1. B5N4P [I-4]: GFN1-xTB (tight binding) average volume per atom 7.0 Å^3/atom
2. Y3ScO [Pm-3m]: DFT-HSE06 average volume per atom 23.3 Å^3/atom
3. LaAgO3 [R-3c]: SevenNet-l3i5 (machine-learned potential) average volume per atom 14.0 Å^3/atom
4. Y2SbTe [R3m]: mBEEF average volume per atom 29.9 Å^3/atom
5. barium digermanate (BaGe2O5) [C2/c]: SevenNet-0 (machine-learned potential) average volume per atom 13.5 Å^3/atom
6. Au3In2Sn [R32]: r2SCAN+SOC average volume per atom 22.3 Å^3/atom
7. LaYV2O8 [I-4m2]: r2SCAN-L average volume per atom 14.3 Å^3/atom
8. Nb8AlGaGe2 [P422]: r2SCAN+SOC average volume per atom 17.1 Å^3/atom
9. Zr2N [I41/amd], +4.5% biaxial strain in the (001) plane: DFT-HSE06 average volume per atom 17.1 Å^3/atom
10. TaNiCu2 [P4mm]: DFT-r2SCAN average volume per atom 12.8 Å^3/atom
11. ZrSnS4 [P2/m]: r2SCAN+D3(BJ) average volume per atom 23.0 Å^3/atom
12. MgHfGa2 [P4/mmm]: MACE-MPA-0 (machine-learned potential) average volume per atom 17.9 Å^3/atom
13. Ba2N2H [C2/c], biaxially strained by +1% in the (001) plane: SevenNet-0 (machine-learned potential) average volume per atom 22.2 Å^3/atom
14. La2ZnAgGe2 [P-6m2]: DFT-PBEsol average volume per atom 22.8 Å^3/atom
15. Al6P2AsSb3 [P3m1], biaxially strained by +1.5% in the (11-20) plane: DFT-r2SCAN average volume per atom 25.7 Å^3/atom
16. wurtzite Si0.5Ge0.5: AM05 average volume per atom 21.5 Å^3/atom
17. TiTeSe2S2 [P-1], +1.2% biaxial strain in the (100) plane: optPBE-vdW average volume per atom 25.3 Å^3/atom
18. TaVGa [Imma], biaxially strained by +0.5% in the (100) plane: DFT-r2SCAN average volume per atom 15.2 Å^3/atom
19. GaAl3As3Bi [R3m]: DFT-r2SCAN average volume per atom 24.9 Å^3/atom
20. CdSnGeO5 [C2/c]: MACE-MPA-0 (machine-learned potential) average volume per atom 13.3 Å^3/atom
21. ordered CdAl0.5In1.5O4 [R-3m]: DFT-HSE06 average volume per atom 13.0 Å^3/atom
22. BaCaBeSb2 [Cmc2_1], biaxially strained by -1.6% in the (100) plane: DFT-PBEsol average volume per atom 28.3 Å^3/atom
23. Cu7Ge [Fm-3m]: DFT-PBEsol average volume per atom 11.7 Å^3/atom
24. ZnSe [Fm-3m], +3% biaxial strain in the (001) plane: DFT-HSE06 average volume per atom 19.6 Å^3/atom; vs experimental value: unstrained ZnSe (F-43m): volume 22.76 Å³/atom (diffraction)
25. SrMg2H6 [P-31m], biaxially strained by -1.5% in the (11-20) plane: vdW-DF-C09 average volume per atom 12.6 Å^3/atom
26. TaSi3Ge4 [Pm]: DFT-PBEsol average volume per atom 22.5 Å^3/atom
27. TiGa2Al [I4/mmm]: DFT-HSE06 average volume per atom 15.4 Å^3/atom
28. ordered Zn1.5Cd0.5BiPN4 [P1]: HISS average volume per atom 12.6 Å^3/atom
29. In3Al2N4Sb [R3m]: DFT-PBEsol average volume per atom 16.1 Å^3/atom
30. Ti3TaO [Pm-3m]: vdW-DF-cx average volume per atom 14.2 Å^3/atom
31. MgZn2S3 [I-4m2]: DFT-PBEsol average volume per atom 20.2 Å^3/atom
32. germanium ditelluride (GeTe2) [P-3m1]: SCAN+rVV10 average volume per atom 26.7 Å^3/atom